| Crystal | Symmetry | System | Theory | Result | observed |
|---|---|---|---|---|---|
| Ba₄ZnGa₁₂Ge₄P₆ | I-43m | temperature: 600, bands: hse06, carriers: electrons, doping: 19 | strained cells' levels (r2SCAN, without spin-orbit coupling) | electron deformation potential 1.1 eV | - |
| Ag₃O | P-31m | - | r2SCAN+rVV10 | shear modulus 33 GPa; Young's modulus 92 GPa | - |
| Ba₄SrFeOs₂O₁₂ | R-3m | - | r2SCAN+U | volume per atom 14 Å3/atom | - |
| thallium arsenic selenide (Tl₃AsSe₃) | R3m | temperature: 300 | Boltzmann equation in r2SCAN+rVV10 | average phonon broadening relative to mode frequency at 300 K from the BTE with the r2SCAN functional 12.37 % | - |
| NaCaTiTaO₆ | P2₁ | wavelength: 365 | HSE06 hybrid DFT | index of refraction at λ = 365 nm (HSE06) 2.26; birefringence at 365 nm from the HSE06 band structure 0.031 | - |
| Mg₂WO₅ | Cmcm | temperature: 300, carriers: holes, doping: 19 | r2SCAN meta-GGA | AMSET input longitudinal modulus 217 GPa | - |
| mercury(II) metavanadate (HgV₂O₆) | Cmce | - | r2SCAN+D4 | bulk modulus B 34 GPa | - |
| Mn₂FeC | P2₁/c | (10-1)-oriented surface | r2SCAN meta-GGA | surface energy per unit area 2.1 J/m^2 | - |
| Ir₃Ga₃P₄ | Im-3m | - | r2SCAN meta-GGA | shear modulus 99 GPa; Young's modulus 251 GPa | - |
| MgNi₃O₄ | P4/mmm | - | r2SCAN+U | crystallographic density Dx 5.98 g/cc; energy above the convex hull of competing phases 6 meV per atom | - |
| NaMnAs | P4/nmm | - | r2SCAN meta-GGA | volume per atom 20 Å3/atom | volume = 20.87 Å³/atom (diffraction) |
| Mg₂NiO₃ | P-3m1 | - | r2SCAN meta-GGA | crystallographic density Dx 4.67 g/cc; energy above the convex hull of competing phases 20 meV per atom; cohesive energy of the solid 5.13 eV atom⁻¹ | - |
| Ho₅Al₄ | P6₃/mcm | - | r2SCAN, quasi-harmonic to first order | direction-averaged linear expansion coefficient αL(300 K) computed with the r2SCAN functional 12.9 ppm/K; mean αL (r²SCAN, 300–1000 K) 13.4 ppm/K; average Grüneisen parameter at 300 K (r2SCAN) 1.39; αV BT (300 K, r²SCAN) 2.28 MPa/K | - |
| La₂ZrTiO₄N₂ | Pc | - | r2SCAN with the gap of HSE06, with independent particles | k (film, λ = 532 nm) 0.00; thin-film refractive index (n) at λ = 532 nm 2.61 | - |
| calcium imide (CaNH) | R3m | - | vdW-DF3-opt2 | crystallographic density Dx 2.75 g/cc; energy above the convex hull of competing phases 36 meV per atom | - |
| HgCd4Te5 | R3m | - | G0W0@r2SCAN (with r2SCAN's spin-orbit coupling added) | theoretical lowest direct energy gap at the G0W0 level including spin–orbit interaction 0.97 eV; theoretical minimum direct gap minus fundamental gap from G0W0 with spin-orbit coupling 0.00 eV | - |